Simulation summary

Within r²SCAN, cubic Be2IrLi in Fm-3m is found to have a mass per unit volume of 8.81 g/cm³, an energy above the lowest-energy combination of other phases of 67 meV per atom, an energy of cohesion of 4.47 eV per atom and a DOS(EF) of 0.23 per eV per atom.

Within a Pourbaix diagram (r2SCAN, with tabulated energies of ions and oxides), hexagonal AgCdLa in P-62m (pH: 7) is found to have an aqueous decomposition free energy ΔG_pbx at 1.23 V and pH 7 of 4.00 eV per atom, a fraction of atoms, not counting oxygen and hydrogen, that pass into solution or the gas phase at pH 7 and a potential of 1.23 V of 100 % and a volume ratio of oxygen-containing solid products to the parent phase at pH 7 and 1.23 V of 0.0.

Within r²SCAN, orthorhombic B2BeCo2Ni in Cmcm is found to have a magnetic moment of 0.00 μB/atom.

SrCa2Sb2 in P-3m1 was studied in HSE06, where its calculated minimum direct band gap equals 2.42 eV.

GeAs in R3m was studied in optB86b-vdW, where its volume equals 24.2 Å^3/atom.

Ba2SrI6 in I4/mmm was studied in HSE06, where its calculated minimum direct band gap equals 4.24 eV.

Within r2SCAN, for the best-conducting or the mean polarisation, tetragonal AuNa2 in I4/mcm is found to have a ħω_p of the lowest plasmon (most conductive polarisation or polarisation average) of 7.34 eV.

LuCuZnS3 in R3m was studied in HSE06, where its calculated bandgap energy equals 2.08 eV.

Within r2SCAN+rVV10, B2 VRu in Pm-3m (no spin) is found to have a calculated bandgap energy of 0.00 eV. Experiment gives VRu (CsCl type, Pm-3m) a band gap of 0 eV (a metal, no gap).

tetragonal CeO8PbV2 in I-4m2 was studied in r²SCAN, where its mass per unit volume equals 5.48 g/cm³, its energy above the lowest-energy combination of other phases equals -4 meV per atom and its energy of cohesion equals 5.91 eV per atom.

orthorhombic GeNbS4 in Amm2 was studied in r²SCAN, where its ΔHf equals -0.78 eV per atom.

orthorhombic AlGa in Cmcm was studied in r²SCAN, where its mass per unit volume equals 4.79 g/cm³, its energy of cohesion equals 3.16 eV per atom and its DOS(EF) equals 0.351 per eV per atom.

orthorhombic ClFOPb2 in Cmme was studied in r²SCAN, where its electron effective mass for density of states calculations equals 0.383 m0, its minimum directional electron effective mass equals 0.354 m0, its electron effective mass in the heaviest direction equals 0.421 m0, its energy of the next band above the CBM at the same k-point, relative to the CBM equals 0.80 eV, its DOS effective mass md* for holes equals 5.179 m0 and its mh* along the lightest direction equals 1.613 m0.

monoclinic GeLiSbTe3 in Cc (gap: own, wavelength: 589, thickness: 500) was studied in r2SCAN+rVV10, where its calculated offset of the absorption edge above Eg equals 0.03 eV, its calculated Kane energy parameter of the lowest vertical band-to-band transition equals 3.88 eV, its refractive index n (λ = 589 nm) equals 4.03 and its birefringence at 589 nm equals 1.157.

Within r²SCAN, trigonal As3CdO6Rb in P3 is found to have a calculated minimum direct band gap of 2.71 eV.

Na2(NO2)(NO3) in C2 was studied in r²SCAN, where its ion-clamped dielectric constant equals 2.24, its lowest optical phonon frequency at Γ equals 67 cm-1, its frequency of the highest optical mode at the Γ point (LO–TO splitting included) equals 1463 cm-1 and its average frequency ω_avg of the polar lattice vibrations equals 96 cm-1.

orthorhombic perovskite O3PbZr in Pbam was studied in r²SCAN, where its electron effective mass for density of states calculations equals 0.42 m0, its minimum directional electron effective mass equals 0.28 m0, its electron effective mass in the heaviest direction equals 0.66 m0, its energy of the next band above the CBM at the same k-point, relative to the CBM equals 0.55 eV, its DOS effective mass md* for holes equals 1.42 m0 and its mh* along the lightest direction equals 0.68 m0.

tetragonal Al2S4Sn in I422 was studied in r²SCAN, where its maximum eigenvalue of the hole effective-mass tensor equals 1.42 m0, its vertical energy spacing from the valence band edge to the next band below equals 0.34 eV, its closest approach in energy of the next band to the lowest conduction band in the vicinity of the CBM equals 0.68 eV and its smallest energy separation to the next band among states near the valence band maximum equals 0.31 eV.

NbNS in Pmmn was studied in r²SCAN, where its electron effective mass for density of states calculations equals 1.55 m0, its minimum directional electron effective mass equals 0.19 m0, its energy of the next band above the CBM at the same k-point, relative to the CBM equals 0.26 eV, its DOS effective mass md* for holes equals 0.42 m0, its mh* along the lightest direction equals 0.14 m0 and its maximum eigenvalue of the hole effective-mass tensor equals 3.15 m0.

tetragonal PbS2Sn in P4/mmm was studied in r2SCAN+rVV10, where its ΔHf equals -0.54 eV per atom.

Sr4NiPdCu2 in Pm was studied in r²SCAN, where its magnetic moment equals 0.00 μB/atom.

wurtzite InSb in P63mc was studied in HSE06+D3, where its calculated bandgap energy equals 0.62 eV. Measurements on InSb (sphalerite, F-43m) find a band gap of 0.17 eV (300 K, direct).

La6CdPb in Fm-3m was studied in r²SCAN, where its maximum local magnetic moment equals 0.22 μ_B, its volume magnetization μ0M equals 0.09 T and its abs((N_↑ − N_↓)/(N_↑ + N_↓)) at EF equals 15 %.

Within r2SCAN+rVV10, KLiS in P4/nmm is found to have a magnetic moment of 0.00 μB/atom.